formula & symmetry & system & theory & remark & result & measured \\
\hline
Mo2VTe6 & C2/m & - & rev-vdW-DF2 & - & mean atomic volume 26 Å^3/atom & - \\
SiIBr$_2$ & No. 12 & at the lattice parameters of GeIBr$_2$ & CAM-B3LYP & - & computed smallest direct gap 7.558 eV & - \\
HfV2SSe5 & P3m1 & - & r2SCAN+D3(BJ) & - & computed VBM–CBM gap 0.0 eV & - \\
CoPt$_3$ & No. 221 & spin-parallel state & DFT (r2SCAN) & - & magnetization M 0.8 μB per atom & Co0.25Pt0.75 (Pm-3m): saturation moment per atom = 0.7 μB \\
PdCu$_4$ & No. 12 & - & DFT (r2SCAN) & - & ρ$_{calc}$ 9.773 g/cm^3; mean nearest-neighbour (NN) spacing 2.514 Å; unit cell dimension a 8.584 Å; b lattice parameter 2.679 Å; lattice parameter c 6.303 Å; conventional unit cell angle β 122.3 ° & - \\
Ga$_2$Al$_4$N$_5$As & No. 8 & - & PET-MAD-S 1.6 (machine-learned potential) & - & B$_0$ 167 GPa & - \\
RbKH$_2$S$_2$O$_6$ & No. 1 & - & HSE06+BSE & - & binding energy E$_{bind}$ of the lowest momentum-direct exciton 2.278 eV; spectral position of the lowest-energy bright exciton 4.407 eV; refractive index n at 589 nm with electron-hole interaction 1.683 & - \\
LuGa$_2$Al$_2$ & No. 139 & (001) biaxial strain, ε$_∥$ = +2%, ε$_⊥$ = 0 & DFT (r2SCAN) & - & computed VBM–CBM gap 0.0 eV & - \\
Li3N & P6/mmm & +1% biaxial strain in the (0001) plane & DFT (r2SCAN) & without LO-TO splitting & highest Γ-point phonon frequency 686 1/cm & - \\
CrPt3 & I4/mmm & spins parallel & DFT (r2SCAN) & - & magnetization M 0.6 μB per atom & CrPt3 (Cu3Au type, Pm-3m): saturation moment per atom = 0.545 μB (0 K, ordered state) \\
Pb$_3$SnTe$_4$ & No. 12 & - & vdW-DF-C09 & - & computed VBM–CBM gap 0.6 eV & - \\
AgCuCdSiTe$_4$ & No. 82 & biaxial ε$_∥$ = +1.6%, (001) plane & DFT (LDA) & - & mean atomic volume 28 Å^3/atom & - \\
HfTi$_2$Te$_6$ & No. 163 & - & HSE06+D3(BJ) & - & computed VBM–CBM gap 0.0 eV & - \\
CsMnVF$_6$ & No. 162 & - & DFT-PBEsol & - & computed VBM–CBM gap 0.0 eV & - \\
MnFeCd & No. 62 & - & DFT (r2SCAN) & - & softest optical mode frequency at q = 0 (negative if unstable) 58.86 1/cm & - \\
Y$_2$GdScS$_6$ & No. 12 & - & SevenNet-0 (machine-learned potential) & without LO-TO splitting & highest Γ-point phonon frequency 305 1/cm & - \\
W$_4$Ru$_5$Ag & No. 12 & - & HISS & - & computed VBM–CBM gap 0.0 eV & - \\
AgCrP$_2$S$_6$ & No. 13 & under uniaxial strain of -2.4% in the [001] direction & PBEsol+DMFT & not the ground state & max. long-lived d moment (PM state) 3.122 μ_B; largest instantaneous d-shell magnetic moment 3.333 μ_B & - \\
Ba$_5$SrLa$_2$In$_8$ & No. 139 & - & DFT (r2SCAN) & - & N(E) within ~0.4 eV of E$_F$ 0.631 states/eV per atom & - \\
Fe$_3$Pt$_2$PdNi$_6$ & No. 25 & - & DFT (r2SCAN) & - & magnetization M 1.3 μB per atom & - \\
N$_2$S$_7$ & No. 2 & - & r2SCAN+D3(BJ) & - & E$_{form}$ 0.3 eV/atom & - \\
TiPtGe & No. 11 & at the lattice parameters of VPtGe & DFT-PBEsol & - & elastic Debye temperature θ$_D$ 347.5 K & - \\
MgZrZn & No. 129 & - & DFT (r2SCAN) & - & B$_0$ 70 GPa & - \\
Ni$_3$Ag$_6$InSb & No. 8 & uniaxial [010] strain of +1%, laterally clamped & hybrid DFT (HSE06) & - & N(E) within ~0.4 eV of E$_F$ 0.321 states/eV per atom & - \\